Calculated properties

According to WC, CdPb3S3Se (space group R3m) has a calculated minimum direct energy gap of 0.559 eV.

At the r²SCAN level, GaAlAs2 (space group P21/m) (on the lattice of GaAlP2) shows a calculated minimum direct energy gap of 0.463 eV.

At the TPSS level, ZrP2O6F2 (space group P-3m1) (+3% biaxial strain in the (0001) plane) shows a calculated minimum direct energy gap of 4.039 eV.

According to MN12-SX, BaSrO2 (space group P4/mmm) has a calculated minimum direct energy gap of 3.384 eV.

At the HSEsol level, Cs2PtCl6 (space group Fm-3m) shows a calculated minimum direct energy gap of 3.544 eV. Experimentally, it has an optical gap of 2.16 eV (powder).

At the revPBE0 level, Cu2CdSnTe4 (space group I-42m) (+0.8% uniaxial strain along [001]) shows a calculated minimum direct energy gap of 1.364 eV, an E_strain of 0.212 meV atom⁻¹ and a uniaxial stress (tension positive) of 0.274 GPa.

According to HSE06, ilmenite LiNbO3 (-2% biaxial strain in the (11-20) plane) has a calculated minimum direct energy gap of 5.502 eV, an E_strain of 4.633 meV atom⁻¹ and a ⟨σ_∥⟩ (tension positive) of -3.436 GPa. In experiments on unstrained LiNbO3 (R3c), the smallest direct gap is 4.0 eV (single crystal, 298 K, direct transition).

At the vdW-DF-cx level, Al5As4Sb (space group R3m) shows a calculated minimum direct energy gap of 0.808 eV.

According to HSE06, GaPOS3 (space group P1) (-2.4% uniaxial strain along [001]) has a calculated minimum direct energy gap of 4.239 eV.

At the DD-RSH-CAM level, LuRhH6 (space group R-3m) shows a calculated minimum direct energy gap of 3.015 eV.

According to TASK, BaTa2O6 (space group P-31m) has a calculated minimum direct energy gap of 5.638 eV. In experiments on BaTa2O6 (tetragonal, P4/mbm), the band gap is 3.8 eV.

At the LAK level, LaAlBr6 (space group Fm-3m) shows a calculated minimum direct energy gap of 3.153 eV.

According to DD-RSH-CAM+SOC, PbTl2Se2O8 (space group R-3m) has a calculated minimum direct energy gap of 6.026 eV.

At the HISS level, Li2HgBr4 (space group I-42m) (at 0.5 GPa) shows a calculated minimum direct energy gap of 4.060 eV.

According to DD-RSH-CAM, Mg3HgTe4 (space group P-43m) (-1.5% uniaxial strain along [001]) has a calculated minimum direct energy gap of 2.291 eV.

According to HSE06, rock-salt CaTe (space group Fm-3m) (+3% biaxial strain in the (110) plane) has a calculated minimum direct energy gap of 3.307 eV.

According to GLLB-SC, Hf2PtS6 (space group P-3m1) (+2% uniaxial strain along [11-20], other dimensions held) has a calculated minimum direct energy gap of 2.178 eV.

At the HSE06+D3 level, Mg2Al2Te4Se (space group P-3m1) (+1% uniaxial strain along [1-100], other dimensions held) shows a calculated minimum direct energy gap of 1.671 eV.

At the HISS+SOC level, CdMg2Zn2Se5 (space group R3m) shows a calculated minimum direct energy gap of 2.532 eV.

According to PBEsol0, Rb2TlSbO4 (space group Imm2) has a calculated minimum direct energy gap of 4.629 eV.

According to HSE06, Ag2ZnSiS4 (space group I-4) (+1.6% uniaxial strain along [110]) has a calculated minimum direct energy gap of 2.943 eV, an E_strain of 0.995 meV atom⁻¹ and a uniaxial stress (tension positive) of 0.942 GPa. In experiments on unstrained Ag2ZnSiS4 (Pc), the optical gap is 3.28 eV.

According to WC, BeCN2 (space group I-4m2) (at 2.5 GPa) has a calculated minimum direct energy gap of 4.089 eV.

According to HSE06, CsLiI2 (space group P4/nmm) (+1.5% uniaxial strain along [001]) has a calculated minimum direct energy gap of 4.999 eV.

According to rev-vdW-DF2, Ge3As4 (space group P-43m) (remark: doubtful: the gap is so narrow that the bands may be crossed or inverted) has a calculated minimum direct energy gap of 0.214 eV.

At the HSE06 level, Ca2SrI6 (space group P-62m) shows a calculated minimum direct energy gap of 4.086 eV.

At the GW (G0W0 from r²SCAN) level, Rb2AuH5 (space group I4mm) (+2.4% biaxial strain in the (001) plane) shows a calculated minimum direct energy gap of 3.787 eV.

At the r²SCAN level, monoclinic BaPbO3 (space group C2/m) (on the lattice of SrPbO3) shows a calculated minimum direct energy gap of 1.754 eV.

According to HSE06, Sc2AlN3 (space group C2/m) has a calculated minimum direct energy gap of 2.414 eV and a reciprocal of the direction-averaged inverse hole effective mass of 0.418 mₑ.

At the HSE06 level, GaHCl (space group I4/mmm) shows a calculated minimum direct energy gap of 3.983 eV.

At the PBEsol level, Cd3Zn2Se3STe (space group Cm) (-1% uniaxial strain along [010]) shows a calculated minimum direct energy gap of 0.302 eV.

At the r²SCANh+SOC level, MgGa2HfO6 (space group R3) shows a calculated minimum direct energy gap of 5.306 eV.

According to RS-DDH, BaWS4 (space group I41/amd) has a calculated minimum direct energy gap of 2.927 eV.